| Crystal | Symmetry | System | Functional | Remark | Result | experimental value |
|---|---|---|---|---|---|---|
| orthorhombic IrCo5Al6 | Cmmm | - | SevenNet-l3i5 (machine-learned potential) | - | formation energy -0.70 eV per atom | - |
| Y2Cu2O5 | P42/m | - | PBEsol | without LO-TO splitting | highest Γ-point phonon frequency 597 cm-1 | - |
| trigonal Mo2SSe2Te | P3m1 | +1% biaxial strain in the (0001) plane | rev-vdW-DF2 | - | conduction-band effective mass 0.66 m₀ | - |
| rhombohedral InAlSe2 | R-3m | - | optB88-vdW | - | formation energy -0.75 eV per atom | - |
| β-MoNi4 | - | -0.75% uniaxial strain along [110] | r2SCAN | - | V/N 11.3 Å³/atom | unstrained MoNi4 (I4/m): volume = 11.66 Å³/atom (diffraction) |
| monoclinic PtNiGe2 | Pm | +2.4% biaxial strain in the (100) plane | LAK | - | electronic DOS in a window of about ±0.4 eV centered on the Fermi energy 0.283 states/eV per atom | - |
| tetragonal CuH4WNTe4 | I-4 | - | MACE-MPA-0+D3(BJ) (machine-learned potential) | - | lowest Γ-point phonon frequency excluding acoustic modes (imaginary reported as negative) 36.27 cm-1 | - |
| monoclinic Li2SnGeSe4 | Cm | - | PBEsol | doubtful | hole effective mass m_h* harmonically averaged over directions 0.441 m₀ | - |
| HfZrSbAs | P3m1 | - | r2SCAN | - | formation energy -1.04 eV per atom | - |
| delafossite CuInO2 | R-3m | +4.5% shear strain between [1-100] and [11-20] | r2SCAN | doubtful | hole effective mass m_h* harmonically averaged over directions 2.197 m₀ | - |
| α-hafnium | - | - | PBEsol | - | V/N 21.5 Å³/atom | volume = 22.35 Å³/atom (diffraction) |
| hexagonal TiMnAs | P-62m | spins up-up-down | r2SCAN | doubtful | V/N 14.7 Å³/atom | - |
| tetragonal SnGe2SeTe2 | I4/mmm | - | PBEsol | - | lowest Γ-point phonon frequency excluding acoustic modes (imaginary reported as negative) -61.40 cm-1 | - |
| monoclinic ScHfFeGe2 | C2/m | - | PBEsol | - | electronic DOS in a window of about ±0.2 eV centered on the Fermi energy 0.685 states/eV per atom; modulus of rigidity (Hill average) 77.51 GPa; Young's modulus (Voigt–Reuss–Hill average) 197.1 GPa; Poisson's ratio (Hill) 0.271; v_L (polycrystal) 5.329 km s⁻¹; shear sound speed (polycrystalline) 2.985 km s⁻¹ | - |
| SrMgZrVO6 | F-43m | - | vdW-DF-C09 | doubtful: it includes the strain energy of another functional's geometry | formation energy -3.00 eV per atom | - |
| tetragonal ScTa2Ga4 | I4/mmm | - | rev-vdW-DF2 | - | calculated bandgap 0.00 eV | - |